Simulation summary

compound	space group	system	functional	remark	computed direct gap E_g,dir [eV]	experimental value
calcium hydride fluoride (CaHF)	No. 216	-	HSE06@PBE	-	6.688	-
MgCdZn₂O₄	No. 160	+0.75% biaxial strain in the (0001) plane	DFT-PBE	-	0.540	-
InBiSeTe2	R3m	-	DFT (LDA)	doubtful: the gap is so narrow that the bands may be crossed or inverted	0.367	-
HfZrSe₄	No. 7	+2% biaxial strain in the (010) plane	DFT-PBEsol	-	0.968	-
cubic diamond (carbon)	-	at 4 GPa	DFT-PBE	-	5.599	C (diamond, Fd-3m) at ambient pressure: smallest direct gap 7.4 eV (single crystal, 300 K, type IIa, optical)
Ca₂TiSnO₆	No. 25	-	DFT-HSE06	-	4.892	-
GeBi₂Sb₂Te₇	No. 164	-3% uniaxial strain along [11-20]	DFT (LDA)	doubtful: the gap is so narrow that the bands may be crossed or inverted	0.124	-
InGaAlP3	P3m1	on the lattice of InGaAlAs3	DFT-HSE06	-	1.335	-
KLiO₈I₂	No. 166	-	LAK	-	2.808	-
Hf3ZrSe8	C2/m	+2% biaxial strain in the (100) plane	DFT-HSE06	-	1.304	-
GeSi₂	No. 164	-	DFT-PBEsol	-	1.149	-
AlBN2	P-6m2	at 4 GPa	HSE06@PBE	-	3.553	-
Pb₂HfTiO₆	No. 99	-	DFT-HSE06	-	3.463	-
GaAl4As5	Imm2	-	DFT-r2SCAN	-	1.829	-
Ge₇Si₃	No. 160	+1.5% biaxial strain in the (0001) plane	DFT-PBE	doubtful: the gap is so narrow that the bands may be crossed or inverted	0.111	-
zinc-blende silver bromide	-	+1% biaxial strain in the (001) plane	GW (G0W0 from PBE)	-	2.390	unstrained AgBr (phase not stated): smallest direct gap 4.44 eV (4.2 K, exciton peak plus binding energy, optical absorption)
Al₂B₃N₃P₂	No. 8	-	HSE03	-	2.193	-
rock-salt CsCl	Fm-3m	+1% uniaxial strain along [111], other dimensions held	DFT-PBE	-	4.745	unstrained CsCl (CsCl type, Pm-3m): band gap 8.3 eV (mostly low-temperature values)
cristobalite-type boron arsenate	-	-1.5% biaxial strain in the (110) plane	HSE06@PBE	-	6.856	-
Cs₂PdC₂	No. 164	at 0.5 GPa	GW (G0W0 from LDA)	-	2.400	-
MgZnBr₄	-	atomically thin sheet	DFT (LDA)	-	3.617	-
α-calcium fluoride	-	-	GW (G0W0 from PBE)	-	10.69	smallest direct gap 12.1 eV (far-UV reflectance)
InAlO₃	No. 194	-	PBE0	-	5.084	-
GeSi₂N₄	No. 9	-2.4% uniaxial strain along [010]	HSE06@PBE	-	4.956	-
Al₂PAs	No. 160	+1.5% uniaxial strain along [0001]	GW (G0W0 from PBE)	-	2.944	-
In₆Se₅S	-	atomically thin sheet	PBE0@PBE	-	2.993	-
Sn₃PtS₈	No. 164	on the lattice of Sn3PtSe8	HSEsol	-	1.272	-
Sn₂CN₄	No. 41	-	PBE0@PBE	-	3.679	-
Ag₅FCl₄	No. 139	on the lattice of Ag5FBr4	LAK	-	1.690	-
Sr₂HfZrO₆	No. 25	on the lattice of Sr2HfTiO6	DFT-PBEsol	-	3.883	-
CuAgCl₂	No. 115	-	PBE0	-	2.098	-
CsCl-type CsI	Pm-3m	-3.6% biaxial strain in the (110) plane, other dimensions held	WC+SOC	-	3.458	unstrained CsI (Pm-3m): band gap 6.4 eV